First-principles data

formula, space group, case, theory, remark, volume [Å³/atom], expt.
Ni1 Pd4 Pt3 Si8, Pm, -, PET-OMAD-S (machine-learned potential), -, 14.3, -
Ni2AsBi, P-6m2, -0.75% biaxial strain in the (0001) plane, PET-MAD-S 1.6 (machine-learned potential), -, 16.6, -
NiTi martensite, -, -4.5% (010) biaxial strain, MEAM (force field), doubtful: it relaxed to a cell whose proportions differ from the given one's by over 8%, 13.4, unstrained NiTi (P21/m): volume 13.68 Å³/atom (diffraction)
monoclinic In₂Ge₂O₇, -, +1% [001] uniaxial strain, r2SCAN+rVV10, -, 12.9, unstrained In2Ge2O7 (C2/m): volume 12.54 Å³/atom (diffraction)
PtNiSi4, R-3m, -, GGA-PBEsol, -, 14.6, -
O3 Sc1 Y1, R3c, -, MACE-MPA-0+D3(BJ) (machine-learned potential), -, 12.9, -
CuAu-ordered GaSb₀.₅As₀.₅, P-4m2, -, GGA-PBE, -, 26.8, -
TaGe, F-43m, -, r2SCAN+rVV10, -, 24.5, -
Mg2SbTe2, P63/mmc, -, PBE+D3(BJ), -, 27.2, -
Bi1 Ga2 N3, P3m1, -, MACE-MPA-0+D3(BJ) (machine-learned potential), -, 13.8, -
ilmenite CdSnO₃, R-3, +2% (10-10) biaxial strain, MACE-MPA-0+D3(BJ) (machine-learned potential), -, 13.5, -
Si3GeC2, Cc, -1.2% biaxial strain in the (001) plane, r²SCAN, -, 13.0, -
Cd1 O3 Zn2, P3m1, -, GGA-PBEsol, -, 13.1, -
zinc-blende InP, -, -1% (001) biaxial strain, PBEsol+D3(BJ), -, 24.9, unstrained InP (F-43m): volume 25.03 Å³/atom (diffraction)
Co1 Mn1 Ni2, Pmmm, -3% [100] uniaxial strain, GGA-PBEsol, -, 10.5, -
Pb5SSe4, R3m, -, GGA-PBEsol, -, 35.7, -
C1 Mo1 N1 Nb1, R3m, at 3 GPa, MACE-MPA-0 (machine-learned potential), -, 10.6, -
Hg1 S2 Se1 Zn2, P3m1, -, vdW-DF, -, 25.0, -
anatase-type SnO₂, -, -, GGA-PBE, -, 14.1, SnO2 (P42/mnm): volume 11.92 Å³/atom (diffraction)
MgCd4S3Se2, Cm, -, SevenNet-0 (machine-learned potential), -, 21.5, -
CoPt2Fe, P4/mmm, -, GGA-PBE, -, 13.8, -
As1 B2 Sb1, P-4m2, -, GGA-PBE, -, 16.0, -
AlCNi3, Pm-3m, +4.5% uniaxial strain along [110], PET-OMAD-S (machine-learned potential), -, 10.5, -
Pb1 Sb2 Si1, R3m, -, PBE+D3(BJ), -, 34.8, -
Ga4 Hf1 Nb1, Pmmm, -, PET-OMat-S (machine-learned potential), -, 17.3, -
ordered Mo₀.₇₅W₀.₂₅Se₂, Pmm2, +0.75% (010) biaxial strain, CHGNet 0.3.0+D3(BJ) (machine-learned potential), -, 20.0, -
Ga2AlP3, Cm, -, GFN1-xTB (tight binding), -, 22.1, -
ordered Ba₀.₅Sr₀.₅RuO₃, Pmma, "Pmma-type order, 33% pairs of dissimilar atoms", MACE-MPA-0 (machine-learned potential), -, 13.0, -
Th3Ge2, P4/mbm, -1.5% biaxial strain in the (001) plane, r²SCAN, -, 26.2, unstrained Th3Ge2 (P4/mbm): volume 26.51 Å³/atom (diffraction)
rock-salt LiCl, Fm-3m, -, GGA-PBE, -, 17.0, volume 17.00 Å³/atom (diffraction)
ordered Ti₀.₅Zr₀.₅Ge, Cmmm, at 5 GPa, MACE-MPA-0 (machine-learned potential), -, 17.0, -
Al3 Cu1 Ir1, P3m1, -, GGA-PBEsol, -, 15.2, -